{"compound": "Mn5Fe2Ni7", "space_group": "P4/mmm", "system": "+2.4% biaxial strain in the (001) plane", "method": "r²SCAN", "cell volume per atom [A^3/atom]": 12.5}
{"compound": "B8 beryllium telluride", "system": "under 20 GPa", "method": "r²SCAN", "cell volume per atom [A^3/atom]": 16.0}
{"compound": "NpSi3", "space_group": "P4/mmm", "system": "biaxial ε∥ = +0.8%, (001) plane", "method": "PET-OMat-S (machine-learned potential)", "cell volume per atom [A^3/atom]": 16.2}
{"compound": "NaFeS2", "space_group": "I-42d", "method": "r²SCAN", "cell volume per atom [A^3/atom]": 22.7, "lab value": "NaFeS2 (I222): volume 22.84 Å³/atom (diffraction)"}
{"compound": "CsTmS2", "space_group": "P63/mmc", "method": "MACE-MPA-0 (machine-learned potential)", "cell volume per atom [A^3/atom]": 28.5}
{"compound": "TiSe5", "space_group": "Cmcm", "method": "PET-MAD-S 1.6+D3(BJ) (machine-learned potential)", "cell volume per atom [A^3/atom]": 24.2}
{"compound": "β-tin monosulfide", "space_group": "Cmcm", "system": "biaxial ε∥ = -1%, (010) plane", "method": "r²SCAN", "cell volume per atom [A^3/atom]": 24.3, "lab value": "unstrained SnS (Pnma): volume 24.19 Å³/atom (diffraction)"}
{"compound": "C4H10N2O2", "space_group": "Pnma", "system": "biaxial ε∥ = +1.6%, (100) plane", "method": "r2SCAN+D4", "cell volume per atom [A^3/atom]": 9.5, "lab value": "unstrained C4H10N2O2 (Pnma): volume 10.03 Å³/atom (293 K, diffraction)"}